Task: estimate the r2SCAN+rVV10 result for CsLiSrBr4 (space group P21/m).
Answer: V/N 33.1 Å^3/atom

Task: estimate the r2SCAN+rVV10 result for Rb3Dy3PaS8 (space group R-3m, rhombohedral).
Answer: V/N 28.8 Å^3/atom

Q: What does r2SCAN+rVV10 give for SrAt2 (space group P-3m1)?
A: The V/N is 48.1 Å^3/atom.

Task: estimate the r2SCAN result for delta-lithium aluminate.
Answer: V/N 7.8 Å^3/atom
Measurements on LiAlO2 (P41212) find a volume of 10.43 Å³/atom (345 K, diffraction).